First-principles data

SevenNet-l3i5 (machine-learned potential) run on BiGaO2S (P4mm) finished: elastic constant C44 = 25.21 GPa, Poisson's ratio (Hill average) = 0.316, longitudinal speed of sound in a polycrystal = 4.397 km/s, transverse speed of sound in a polycrystal = 2.279 km/s, elastic Debye temperature = 298.3 K
PET-OMat-S (machine-learned potential) run on MgZrRuAg (P4mm) finished: elastic constant C44 = 46.35 GPa, Poisson's ratio (Hill average) = 0.337, longitudinal speed of sound in a polycrystal = 4.253 km/s, transverse speed of sound in a polycrystal = 2.108 km/s, elastic Debye temperature = 267.2 K
PET-OMAD-S (machine-learned potential) run on SrYGa (I4/mmm) finished: elastic constant C44 = 14.34 GPa, Poisson's ratio (Hill average) = 0.279, longitudinal speed of sound in a polycrystal = 3.577 km/s, transverse speed of sound in a polycrystal = 1.982 km/s, elastic Debye temperature = 209.2 K
MACE-MPA-0 (machine-learned potential) run on Mg4ZnS4Se (R3m) finished: elastic constant C44 = 17.46 GPa, Poisson's ratio (Hill average) = 0.336, longitudinal speed of sound in a polycrystal = 5.627 km/s, transverse speed of sound in a polycrystal = 2.795 km/s, elastic Debye temperature = 326.6 K
MACE-MPA-0 (machine-learned potential) run on Y3RhAl3Sn2 (P-62m) finished: elastic constant C44 = 66.89 GPa, Poisson's ratio (Hill average) = 0.242, longitudinal speed of sound in a polycrystal = 5.030 km/s, transverse speed of sound in a polycrystal = 2.935 km/s, elastic Debye temperature = 345.7 K
PET-OMAD-S (machine-learned potential) run on TaSiC2 (P63mc) finished: elastic constant C44 = 59.87 GPa, Poisson's ratio (Hill average) = 0.299, longitudinal speed of sound in a polycrystal = 6.391 km/s, transverse speed of sound in a polycrystal = 3.420 km/s, elastic Debye temperature = 493.7 K
MACE-MPA-0 (machine-learned potential) run on Mg2CdZnO4 (R3m) finished: elastic constant C44 = 59.52 GPa, Poisson's ratio (Hill average) = 0.301, longitudinal speed of sound in a polycrystal = 6.549 km/s, transverse speed of sound in a polycrystal = 3.493 km/s, elastic Debye temperature = 526.5 K
PET-OMat-S (machine-learned potential) run on Cd6S3Se2Te (P-4m2) finished: elastic constant C44 = 20.27 GPa, Poisson's ratio (Hill average) = 0.353, longitudinal speed of sound in a polycrystal = 3.626 km/s, transverse speed of sound in a polycrystal = 1.726 km/s, elastic Debye temperature = 188.2 K
PET-OMAD-S (machine-learned potential) run on In2GaSb2As (P3m1) finished: elastic constant C44 = 18.71 GPa, Poisson's ratio (Hill average) = 0.294, Vickers hardness (empirical estimate) = 3.253 GPa, longitudinal speed of sound in a polycrystal = 3.622 km/s, transverse speed of sound in a polycrystal = 1.957 km/s, elastic Debye temperature = 208.4 K
PBEsol run on Ag2CdSnTe4 (I-42m) finished: elastic constant C44 = 19.19 GPa, Poisson's ratio (Hill average) = 0.363, longitudinal speed of sound in a polycrystal = 3.213 km/s, transverse speed of sound in a polycrystal = 1.488 km/s, elastic Debye temperature = 155.9 K
PET-OMAD-S (machine-learned potential) run on CdInSbS (R3m) finished: elastic constant C44 = 16.20 GPa, Poisson's ratio (Hill average) = 0.322, longitudinal speed of sound in a polycrystal = 3.664 km/s, transverse speed of sound in a polycrystal = 1.876 km/s, elastic Debye temperature = 202.0 K
MACE-MPA-0 (machine-learned potential) run on Pb6CdSTe6 (R3m) finished: elastic constant C44 = 21.55 GPa, Poisson's ratio (Hill average) = 0.315, longitudinal speed of sound in a polycrystal = 2.860 km/s, transverse speed of sound in a polycrystal = 1.486 km/s, elastic Debye temperature = 154.1 K
PET-OMat-S (machine-learned potential) run on TiNiIn (P63/mmc) finished: elastic constant C44 = 38.85 GPa, Poisson's ratio (Hill average) = 0.348, longitudinal speed of sound in a polycrystal = 4.711 km/s, transverse speed of sound in a polycrystal = 2.276 km/s, elastic Debye temperature = 303.1 K
PET-OMat-S (machine-learned potential) run on Ge8S3SeTe4 (R-3m) finished: elastic constant C44 = 46.61 GPa, Poisson's ratio (Hill average) = 0.234, longitudinal speed of sound in a polycrystal = 3.851 km/s, transverse speed of sound in a polycrystal = 2.269 km/s, elastic Debye temperature = 260.0 K
PET-OMAD-S (machine-learned potential) run on Hg4LaCd (P4/mmm) finished: elastic constant C44 = 9.10 GPa, Poisson's ratio (Hill average) = 0.442
r²SCAN run on thorium orthosilicate (I41/amd) finished: elastic constant C44 = 64.41 GPa, Poisson's ratio (Hill average) = 0.347, longitudinal speed of sound in a polycrystal = 6.253 km/s, transverse speed of sound in a polycrystal = 3.028 km/s, elastic Debye temperature = 425.6 K
PBEsol run on NiAlSb (F-43m) finished: elastic constant C44 = 49.62 GPa, Poisson's ratio (Hill average) = 0.315, longitudinal speed of sound in a polycrystal = 5.153 km/s, transverse speed of sound in a polycrystal = 2.679 km/s, elastic Debye temperature = 346.1 K
PET-OMat-S (machine-learned potential) run on NbMo5Pt2 (P-4m2) finished: elastic constant C44 = 52.14 GPa, Poisson's ratio (Hill average) = 0.357, longitudinal speed of sound in a polycrystal = 5.211 km/s, transverse speed of sound in a polycrystal = 2.454 km/s, elastic Debye temperature = 326.4 K
MACE-MPA-0 (machine-learned potential) run on Ta2W3IrAl2 (P4mm) finished: elastic constant C44 = 86.32 GPa, Poisson's ratio (Hill average) = 0.363
EAM (force field) run on Pt2Co3 (R-3m) finished: elastic constant C44 = 56.85 GPa, Poisson's ratio (Hill average) = 0.365, longitudinal speed of sound in a polycrystal = 4.420 km/s, transverse speed of sound in a polycrystal = 2.037 km/s, elastic Debye temperature = 293.6 K
Stillinger-Weber (force field) run on Cd2HgZnSe4 (P3m1) finished: elastic constant C44 = 22.51 GPa, Poisson's ratio (Hill average) = 0.296, longitudinal speed of sound in a polycrystal = 3.811 km/s, transverse speed of sound in a polycrystal = 2.053 km/s, elastic Debye temperature = 229.1 K
PET-OMat-S (machine-learned potential) run on chromium disilicide (P4/mmm) (remark: not the ground state) finished: elastic constant C44 = 101.7 GPa, Poisson's ratio (Hill average) = 0.332, longitudinal speed of sound in a polycrystal = 6.967 km/s, transverse speed of sound in a polycrystal = 3.496 km/s, elastic Debye temperature = 488.9 K; vs experimental value: CrSi2 (P6222): Poisson's ratio 0.16 (single crystal), Debye temperature 793 K (single crystal, from elastic constants, from the single-crystal elastic constants of Nakamura)
MACE-MPA-0 (machine-learned potential) run on Zr2TaSiC4 (P3m1) finished: elastic constant C44 = 31.37 GPa, Poisson's ratio (Hill average) = 0.386, longitudinal speed of sound in a polycrystal = 5.764 km/s, transverse speed of sound in a polycrystal = 2.481 km/s, elastic Debye temperature = 342.4 K
PET-MAD-S 1.6 (machine-learned potential) run on CaGaAlS4 (P4/nbm) finished: elastic constant C44 = 23.17 GPa, Poisson's ratio (Hill average) = 0.258, longitudinal speed of sound in a polycrystal = 5.105 km/s, transverse speed of sound in a polycrystal = 2.915 km/s, elastic Debye temperature = 343.1 K
SevenNet-l3i5 (machine-learned potential) run on NiAgIn4 (P4/mmm) finished: elastic constant C44 = 13.47 GPa, Poisson's ratio (Hill average) = 0.382, longitudinal speed of sound in a polycrystal = 3.146 km/s, transverse speed of sound in a polycrystal = 1.375 km/s, elastic Debye temperature = 162.7 K
PBEsol run on Cd3Sn3S2Se4 (P-3m1) finished: elastic constant C44 = 35.65 GPa, Poisson's ratio (Hill average) = 0.318, longitudinal speed of sound in a polycrystal = 4.007 km/s, transverse speed of sound in a polycrystal = 2.068 km/s, elastic Debye temperature = 241.4 K
PET-OMAD-S (machine-learned potential) run on ScHf4 (I4/m) finished: elastic constant C44 = 56.19 GPa, highest zone-centre vibration of the computed cell = 193.0 cm⁻¹, Poisson's ratio (Hill average) = 0.341, longitudinal speed of sound in a polycrystal = 3.571 km/s, transverse speed of sound in a polycrystal = 1.753 km/s, elastic Debye temperature = 210.1 K
PET-OMAD-S (machine-learned potential) run on ZrTe4 (P4/mcc) finished: elastic constant C44 = 13.81 GPa, Poisson's ratio (Hill average) = 0.209, longitudinal speed of sound in a polycrystal = 3.070 km/s, transverse speed of sound in a polycrystal = 1.861 km/s, elastic Debye temperature = 195.6 K
PET-MAD-S 1.6 (machine-learned potential) run on Ag2HfZn3 (P4/mmm) (remark: doubtful: it relaxed to a cell whose proportions differ from the given one's by over 8%) finished: elastic constant C44 = 66.10 GPa, Poisson's ratio (Hill average) = 0.351, longitudinal speed of sound in a polycrystal = 3.744 km/s, transverse speed of sound in a polycrystal = 1.792 km/s, elastic Debye temperature = 237.1 K
PBEsol run on LiZrPdAl (F-43m) finished: elastic constant C44 = 96.69 GPa, Poisson's ratio (Hill average) = 0.259, longitudinal speed of sound in a polycrystal = 5.935 km/s, transverse speed of sound in a polycrystal = 3.386 km/s, elastic Debye temperature = 448.3 K
EAM (force field) run on MgTi2Pt3 (P4/mmm) (remark: doubtful: it relaxed to a cell whose proportions differ from the given one's by over 8%) finished: elastic constant C44 = 37.84 GPa, Poisson's ratio (Hill average) = 0.382, longitudinal speed of sound in a polycrystal = 3.841 km/s, transverse speed of sound in a polycrystal = 1.679 km/s, elastic Debye temperature = 221.4 K
EAM (force field) run on Ta4MoPd (P4/mmm) finished: elastic constant C44 = 88.66 GPa, Poisson's ratio (Hill average) = 0.345, longitudinal speed of sound in a polycrystal = 4.402 km/s, transverse speed of sound in a polycrystal = 2.142 km/s, elastic Debye temperature = 276.3 K